Calculated properties

compound & symmetry & system & expt. & theory & remark & result \\
\hline
rhombohedral CsZnGa6 & R-3m, no. 166 & - & - & r2SCAN & - & spin polarization of the current (negative for minority spin) 0.0 %; minimum plasma frequency over all directions 1.73 eV; largest principal value of the plasma frequency tensor 3.25 eV; resistivity–mean free path product 31.3 10⁻¹⁶ Ω m²; ρλ figure of merit along the optimum axis 25.2 10⁻¹⁶ Ω m²; ρ × λ (worst-case axis) 60.8 10⁻¹⁶ Ω m² \\
EuCN2 & Pnma & - & - & r2SCAN & - & mean atomic volume 16 Å3/atom \\
orthorhombic VAlB4 & Immm, no. 71 & - & - & a learned potential, at 300 K with vibrations, on a structure that the potential relaxed and DFT didn't & - & finite-temperature volume V at 300 K (MLIP, vibrations included) 8.20 Å3/atom \\
orthorhombic BaRh2Ge4S6 & Pbca, no. 61 & - & BaRh2Ge4S6 (orthorhombic): density 5.36 g/cm³ (calculated from X-ray cell) & r2SCAN & - & ρ 5.27 g/cc; energy relative to competing phases 13 meV/atom; crystal binding energy relative to isolated atoms 4.43 eV/atom \\
tetragonal Sc2ZrIn & P4/mmm, no. 123 & compare: mixture & - & PBEsol against the same mixture & - & PBEsol decomposition energy ΔE_decomp (compound minus competing-phase mixture) 32 meV/atom \\
tetragonal YbGa2Al2 & I4/mmm, no. 139 & - & - & r2SCAN & - & net magnetic moment μ 0.0 μB/atom \\
orthorhombic BaTe2Br & Cmcm, no. 63 & - & - & r2SCAN+rVV10 & - & formation energy per atom -1.5 eV/atom \\
hexagonal InTeI & P63mc, no. 186 & - & - & r2SCAN+rVV10 & - & maximum eigenvalue of the hole effective-mass tensor 2.23 m0; vertical energy spacing from the valence band edge to the next band below 0.00 eV; minimum CB to CB+1 separation ΔE_min around the CBM 0.63 eV; minimum VB1–VB2 splitting over states near the VBM 0.00 eV \\
hexagonal TaWSe2S2 & P-6m2, no. 187 & - & - & PBE & - & mean atomic volume 23 Å3/atom \\
orthorhombic Na2AuBi & Cmcm, no. 63 & - & - & r2SCAN with spin-orbit coupling & - & electronic band gap (r2SCAN meta-GGA, SOC included) 0.29 eV \\
tetragonal Li2In5 & P4/mmm, no. 123 & - & - & r2SCAN & - & ρ 6.06 g/cc; crystal binding energy relative to isolated atoms 2.35 eV/atom; Fermi-level density of states 0.328 per eV per atom \\
monoclinic K3CuAg2As2 & C2/m, no. 12 & gap: HSE06, wavelength: 589, thickness: 500 & - & an independent-particle absorption spectrum (r2SCAN, shifted to HSE06's gap) & - & calculated energy of the absorption threshold above the fundamental gap 0.10 eV; optical constant n at 589 nm 3.42; 589 nm birefringence 0.540 \\
cubic ScIrSb & F-43m, no. 216 & - & - & r2SCAN & - & r2SCAN resistivity of a square wire of width 8 nm at 300 K 43.8 μΩ-cm \\
orthorhombic Ti3CAs & Cmcm, no. 63 & - & - & r2SCAN & - & ρ 5.59 g/cc; energy relative to competing phases -44 meV/atom; crystal binding energy relative to isolated atoms 5.94 eV/atom; Fermi-level density of states 0.46 per eV per atom \\
orthorhombic W2CoB2 & Immm, no. 71 & - & - & r2SCAN & - & net magnetic moment μ 0.0 μB/atom \\
monoclinic BaP2O5F2 & C2, no. 5 & - & - & LDA & - & ρ 4.03 g/cc \\
NiAs-type ZrTe & P63/mmc & - & - & r2SCAN+rVV10, for the best-conducting or the mean polarisation & above a zero of ε1 at 0.41 eV that is too damped to count & E_pl of the lowest plasmon mode (best-conducting or average polarization) 18.11 eV \\
TcRu2B5 & P-6m2 & - & - & LDA & - & R(58.4 nm) from TDDFT 39.3 %; R(30.4 nm) from TDDFT 0.95 %; attenuation length at a wavelength of 58.4 nm from time-dependent DFT 5.4 nm; attenuation length at a wavelength of 30.4 nm from time-dependent DFT 23.4 nm \\
monoclinic NbP2 & C2/m, no. 12 & - & - & r2SCAN & - & formation energy per atom -0.8 eV/atom \\
tetragonal La2O2Se & I4/mmm, no. 139 & temperature: 300 & - & Boltzmann equation in PET-MAD (on a structure that the potential relaxed and DFT didn't) & - & phonon MFP at 50% of cumulative κ_L at 300 K from the Boltzmann transport equation with an MLIP 21.7 nm \\
rock-salt BaS & Fm-3m & gap: HSE06 & - & the Bethe-Salpeter equation (on r2SCAN's bands) & - & BSE binding energy of the lowest singlet exciton 0.298 eV; energy separation from S_1 to the first bright excitonic state 20 meV; energy of the first non-dark singlet exciton relative to the lowest singlet 20 meV; total oscillator strength f_tot of the first bright exciton 1.98 per nm³; f_osc (first bright exciton, optimal polarization) 2.0 per nm³; exciton singlet–triplet splitting 43.6 meV \\
hexagonal BaSrTi2O6 & P63/mmc, no. 194 & - & - & DD-r2SCANH with spin-orbit coupling & - & DD-r²SCANH E_g(min. direct) − E_g(fundamental) 0.00 eV \\
Tb3Rh4In & P4/mmm & - & - & r2SCAN & 4f moments left out & net magnetic moment μ 0.0 μB/atom \\
hexagonal NaSnN & P63mc, no. 186 & - & - & r2SCAN & - & maximum eigenvalue of the hole effective-mass tensor 2.77 m0; vertical energy spacing from the valence band edge to the next band below 1.03 eV; minimum CB to CB+1 separation ΔE_min around the CBM 1.32 eV; minimum VB1–VB2 splitting over states near the VBM 0.28 eV \\
trigonal PbMnTeI2 & P3m1, no. 156 & - & - & r2SCAN+rVV10 & - & formation energy per atom -0.6 eV/atom \\
tetragonal AsIO4 & P4/n, no. 85 & - & - & r2SCAN+D4 & - & formation energy per atom -0.8 eV/atom \\
CdAlSbTe & P3m1 & - & - & DD-r2SCANH with spin-orbit coupling & - & DD-r²SCANH E_g(min. direct) − E_g(fundamental) 0.00 eV \\
rhombohedral TlSbSe2 & R-3m, no. 166 & - & - & r2SCAN & - & ρ 6.97 g/cc; crystal binding energy relative to isolated atoms 2.81 eV/atom \\
trigonal CuCl & P3121, no. 152 & - & CuCl (P63mc): volume 21.25 Å³/atom (diffraction) & r2SCAN & - & mean atomic volume 21 Å3/atom \\
monoclinic Y3ThIrBr5 & Cm, no. 8 & - & - & r2SCAN+rVV10, from the Fermi surface & - & average Drude plasma frequency 1.37 eV \\
orthorhombic NaLaZr2O6 & Pmc21, no. 26 & temperature: 300 & - & r2SCAN & - & largest principal value of the r2SCAN BTE lattice thermal conductivity tensor at 300 K 3.37 W/mK; average LTC at 300 K excluding isotope scattering, from r2SCAN Boltzmann transport calculations 3.09 W/mK; Γ_4ph/Γ_total of heat-carrying phonons at 300 K (r2SCAN, BTE) 10 %; Λ_50 at 300 K (phonon BTE, r2SCAN) 27.7 nm \\
trigonal NaBe2F5 & P321, no. 150 & - & - & r2SCAN+rVV10 & - & ρ 2.73 g/cc; energy relative to competing phases 61 meV/atom; crystal binding energy relative to isolated atoms 5.03 eV/atom \\